First-principles data

r²SCANh run on Cu24AsP7Se16S16 (space group Cm) finished: E_form = -0.31 eV/atom
the study of a defect in HSE06 (with r²SCAN's lattice and size correction) run on ZnBe2Se3 (space group Cc), Ru on the Zn site finished: donor ionisation energy E_C − E_D calculated with HSE06 = 2.66 eV, HSE06 defect acceptor level above the VBM = 1.86 eV, ionisation energy of the defect's deepest level with respect to the nearer band edge (HSE06) = 1.66 eV
r²SCAN run on Hf2NbIn(110) surface (space group Cmcm) (remark: on (110), next to Hf) finished: r2SCAN H2O* dissociation barrier = 0.28 eV, r2SCAN TS energy for H2O dissociation relative to the gas-phase molecule and clean surface = -0.744 eV
DD-RSH-CAM, as a correction to r²SCAN+rVV10 run on MgCdTe2 (space group Pmn21), (010) surface finished: EA (DD-RSH-CAM) = 3.47 eV, ionisation energy of the most stable surface (DD-RSH-CAM) = 6.36 eV
r²SCAN, harmonic run on Zn8Al15BO32 (space group R-3m) finished: minimum optical phonon frequency at q = 0 (r2SCAN, imaginary given as negative) = -359 cm^-1, highest zone-centre mode frequency from r²SCAN, neglecting LO–TO splitting = 832 cm^-1, ω_min at cell-doubling q-points (r2SCAN, negative if imaginary) = -359 cm^-1, largest imaginary phonon frequency (r2SCAN, given as negative, 0 if none) = -359 cm^-1, phonon cutoff frequency from r2SCAN = 850 cm^-1
r²SCAN run on Zr2N2Se (space group P63/mmc) finished: optical dielectric constant calculated with r2SCAN = 9.33
r²SCAN run on CuAu-ordered GaAlAs2 (space group P-4m2) finished: E_b (hydrogenic donor) = 17.3 meV, orbit radius of a donor electron in the hydrogenic model = 35.2 Å, static dielectric constant for point-charge screening = 11.7
r²SCAN run on Sc3TiO6 (space group P21/m) finished: V/N = 10.7 Å³/atom
r²SCAN+D4 run on HfGe16Si15S48 (space group P1) finished: V/N = 23.7 Å³/atom
r²SCAN+rVV10 run on Sc2InS (space group P63/mmc) finished: elongation of the equilibrium morphology = 1.45, flatness of the equilibrium crystal habit = 1, relative area of the most exposed facet family in the Wulff construction = 45 %, weighted surface energy of the Wulff shape = 1.233 J/m^2, nanoparticle formation energy (size 5 nm) = -1.144 eV/atom, sphericity (Wulff construction) = 0.93
r²SCAN run on Sr2CuGa3 (space group Fmmm) finished: V/N = 24.7 Å³/atom
r²SCAN run on SrAu2Se2(103) surface (space group I41/amd), against: water finished: semilocal ionization energy = 5.12 eV, χ (semilocal DFT) = 3.28 eV
r²SCAN+rVV10 run on Tl2MnGeTe4 (space group I-42m) finished: E_form = -0.34 eV/atom
r²SCAN run on CuAu-type copper gallium telluride, elements: metals finished: formation energy of the most stable exchange antisite pair = 0.66 eV
the study of a defect in HSE06 (on r²SCAN+rVV10's structures) run on KNaO (space group P4/nmm), N on the O site finished: donor ionisation energy E_C − E_D calculated with HSE06 = 2.99 eV, HSE06 defect acceptor level above the VBM = 2.90 eV, ionisation energy of the defect's deepest level with respect to the nearer band edge (HSE06) = 1.05 eV
r²SCAN run on CaZr7Ta8C16 (space group P-1) finished: V/N = 12.1 Å³/atom
r²SCAN+rVV10 run on Y5Al3C4 (space group P4/mbm) finished: elastic shear modulus = 80 GPa, Young's modulus = 193 GPa
r²SCAN run on Gd4Te7 (space group P-4m2) finished: elastic shear modulus = 29 GPa, Young's modulus = 74 GPa
r²SCAN+rVV10 run on Sc3SiTe2 (space group C2/m) finished: bulk modulus K = 72 GPa
r²SCAN run on HfCuGe (space group Pnma) finished: V/N = 15.7 Å³/atom
HSE06 run on K2BaSnTe4 (space group I-42m) finished: calculated lowest direct bandgap = 1.57 eV, calculated band-gap energy (incl. SOC) = 1.48 eV
r²SCAN, against HSE06's band edges run on Ba2ZnO3 (space group C2/c), interstitial F atom finished: donor level below the CBM = 3.22 eV, acceptor ionisation energy (E_A − E_V) = 1.19 eV, deepest defect energy level (above the VBM or below the CBM, whichever is closer) = 1.19 eV
r²SCAN run on Nb2Au3 (space group I4/mmm) finished: D_calc = 14.51 g cm⁻³, decomposition energy (negative if stable) = 116 meV/atom, cohesive energy E_c = 4.68 eV/atom, N(E_F) = 0.46 per eV per atom
HSE06 run on Bi8ScIn3Nb4O28 (space group P2/m) finished: calculated band-gap energy (incl. SOC) = 2.57 eV, D_calc = 7.87 g cm⁻³, decomposition energy (negative if stable) = 52 meV/atom
r²SCANh run on chalcopyrite TlCuS2 (space group I-42d) finished: V/N = 22.1 Å³/atom [observed: volume 21.87 Å³/atom (diffraction)]
r²SCAN run on Ti4TaN4 (space group I4/m), interstitial As atom finished: E_b of one added As atom = -2.98 eV, change in cell volume induced by one extra arsenic atom = 14.9 Å³, net spin moment change of the simulation cell after inserting one arsenic atom = 0.00 μB
an optimally tuned hybrid (PBE-based, with a spin-orbit correction) run on TiGeO4 (space group P-421m) finished: calculated optimally tuned hybrid-functional separation between the lowest direct gap and the fundamental gap = 0.00 eV
r²SCAN run on Mg2GaSbO6 (space group R3) finished: elastic shear modulus = 97 GPa, Young's modulus = 247 GPa
r²SCAN run on Y2AgSe (space group Cmcm) finished: bulk modulus K = 76 GPa
HSE06 run on thallium(I) sulfide (space group P31m) finished: calculated bandgap energy = 1.35 eV [observed: Tl2S (R-3): band gap 1.2 eV]
r²SCAN+U run on Ca8La8Co7InNb8O48 (space group P1) finished: magnetic moment = 0.03 μB/atom
HSE06 run on CaCdO2 (space group R-3m) (remark: or more) finished: min[E_CB2(k) − E_CB1(k)] for k near the CBM (HSE06) = 3 eV